Computed values

* Ba3Ir2B2 (I4/mcm): r2SCAN volume 26.9 A^3/atom
* ZnB2N2 (P-3m1): r²SCAN+rVV10 volume 10.4 A^3/atom
* SbAsO4 (P21/m): rev-vdW-DF2 volume 15.0 A^3/atom [observed: volume = 14.65 Å³/atom (diffraction)]
* BeSnF4 (P21/m): r2SCAN volume 14.4 A^3/atom
* Li2CrF5 (C2/m): r²SCAN+U volume 11.1 A^3/atom
* LiAl(SO4)2 (C2/m): r2SCAN volume 10.8 A^3/atom
* Li3Zn2SbO6 (C2/m): r2SCAN volume 9.6 A^3/atom
* ZnTe (F-43m): r2SCAN volume 28.6 A^3/atom [observed: volume = 28.22 Å³/atom (diffraction)]